First-principles data

Q: What does DFT (r2SCAN) give for VNiSn [F-43m]?
A: The mean atomic volume is 17 Å³/atom.

Task: estimate the DFT (r2SCAN) result for MgIrAl [Fdd2].
Answer: mean atomic volume 15 Å³/atom

Q: What does r2SCAN+U give for FeGe2SbO8 [Pm]?
A: The mean atomic volume is 10 Å³/atom.

Task: estimate the DFT (r2SCAN) result for EuBeSiO4 [P63].
Answer: mean atomic volume 12 Å³/atom

Task: estimate the r2SCAN+rVV10 result for BaSrSnS4 [Ama2].
Answer: mean atomic volume 29 Å³/atom

Q: What does r2SCAN+U give for K2Tl2Ni3Cl10 [C2/m]?
A: The mean atomic volume is 25 Å³/atom.

Q: What does DFT (r2SCAN) give for NaSrBO3 [P21/c]?
A: The mean atomic volume is 12 Å³/atom.

Experiment gives CsTiF4 (P4/nmm) a volume of 16.91 Å³/atom (diffraction).
Q: What does hybrid DFT (HSE06) give for CsTiF4 [P4/mmm]?
A: The mean atomic volume is 18 Å³/atom.

Q: What does r2SCANh give for La2NCl3 [Ibam]?
A: The mean atomic volume is 25 Å³/atom.

Task: estimate the DFT (r2SCAN) result for Mn2CuBi2 [P-6m2].
Answer: mean atomic volume 21 Å³/atom

Q: What does DFT-PBEsol give for Sc3Zr3FeSb2 [P-62m]?
A: The mean atomic volume is 21 Å³/atom.

Task: estimate the r2SCAN+U+rVV10 result for Cs3Mn2F9 [C2].
Answer: mean atomic volume 18 Å³/atom

Task: estimate the DFT (r2SCAN) result for PbSe2F10 [P-4m2].
Answer: mean atomic volume 16 Å³/atom

Task: estimate the r2SCAN+rVV10 result for Na2H2S3O10F2 [C2].
Answer: mean atomic volume 14 Å³/atom

Q: What does DFT-PBE give for CoPd3 [Pm-3m]?
A: The mean atomic volume is 14 Å³/atom.

Task: estimate the DFT-PBE result for Cs2AgBi [Cmcm].
Answer: mean atomic volume 46 Å³/atom

Q: What does r2SCAN+U give for Bi2MnFeO6 [C2/m]?
A: The mean atomic volume is 14 Å³/atom.

Q: What does DFT (r2SCAN) give for Ag5Zn2Fe3O10 [C2/m]?
A: The mean atomic volume is 12 Å³/atom.

When Ba2B5O9Cl (Pnn2) is measured, the volume is 13.24 Å³/atom (293 K, diffraction).
Q: What does DFT (r2SCAN) give for Ba2B5O9Cl [C2]?
A: The mean atomic volume is 13 Å³/atom.

Task: estimate the DFT-PBE result for LiCuMnS2 [P2/m].
Answer: mean atomic volume 16 Å³/atom

Task: estimate the DFT-PBE result for Cs3MoF6 [P-31m].
Answer: mean atomic volume 33 Å³/atom

Task: estimate the r2SCAN+rVV10 result for TlCu2I3 [Cmcm].
Answer: mean atomic volume 31 Å³/atom

Q: What does DFT (r2SCAN) give for LiSrAlP2 [I-4m2]?
A: The mean atomic volume is 20 Å³/atom.

Task: estimate the DFT-PBE result for Mn4NiPt3 [P4/mmm].
Answer: mean atomic volume 14 Å³/atom

Q: What does DFT (r2SCAN) give for Li5Mn4O10 [P1]?
A: The mean atomic volume is 9 Å³/atom.

Task: estimate the r2SCAN+U result for Rb2MnBr4 [I4/mmm].
Answer: mean atomic volume 35 Å³/atom

Q: What does r2SCAN+rVV10 give for SrFeSiO4 [I-4]?
A: The mean atomic volume is 14 Å³/atom.

Q: What does r2SCAN+U give for KNa2Ag2F5 [R-3m]?
A: The mean atomic volume is 14 Å³/atom.

In experiments on YOCl (P4/nmm), the volume is 16.75 Å³/atom (diffraction).
Task: estimate the HSE06+D3 result for YOCl [P4/nmm].
Answer: mean atomic volume 16 Å³/atom

Experiment gives C4O2S4 (P21/c) a volume of 17.27 Å³/atom (293 K, diffraction).
Task: estimate the r2SCAN+D4 result for C4O2S4 [P21/c].
Answer: mean atomic volume 17 Å³/atom

Task: estimate the DFT-PBE result for monoclinic LiBaPO4.
Answer: mean atomic volume 14 Å³/atom

Task: estimate the DFT-PBE result for Hg2AlF4 [I4/mmm].
Answer: mean atomic volume 16 Å³/atom